Calculated properties

CuV₄S₈ in F4̄3m, No. 216, no spin by r2SCAN => ρ_calc 3.99 g/cc, E_coh per atom 4.50 eV atom⁻¹, DOS at EF 0.87 per eV per atom
Rb5SnF4 in I-4 by HSE06 => calculated smallest valence-to-conduction band separation at the same k-point 2.61 eV, calculated band gap including spin-orbit coupling 2.55 eV
BiTeI in P3m1, No. 156 by rev-vdW-DF2 => V/N 38.3 Å^3/atom
Cu2CdGeSe2S2 in C2 by r2SCAN => calculated energy band gap 0.44 eV
La₃IrO₆ in R3̄, No. 148 by HSE06 => formation energy per atom -2.80 eV atom⁻¹
TaW₃C₃ in R3m, No. 160, no spin by r2SCAN => V/N 11.5 Å^3/atom
CoAl in Imma, No. 74 by r2SCAN => magnetization M 0.59 μ_B/atom
CaCuF₄ in I4/mcm, No. 140 by r2SCAN => V/N 12.4 Å^3/atom; vs experiment: volume = 12.43 Å³/atom (diffraction)
LaC9 in P-3m1 by r2SCAN+D4 => formation energy per atom -0.09 eV atom⁻¹
CrOs₂Ir₄ in P6₃/mmc, No. 194 by r2SCAN => maximum local moment m_max 2.43 μB, μ_0M_s 0.00 T, magnitude of the spin polarisation P at the Fermi energy 0.00 %, FM stabilisation energy against the most favourable competing order -203 meV per magnetic atom
CsNb₃Ge₅ in P6/mmm, No. 191 by r2SCAN+rVV10 => V/N 21.1 Å^3/atom
In₃Se₄ in R3̄m, No. 166 by r2SCAN+rVV10 => V/N 25.2 Å^3/atom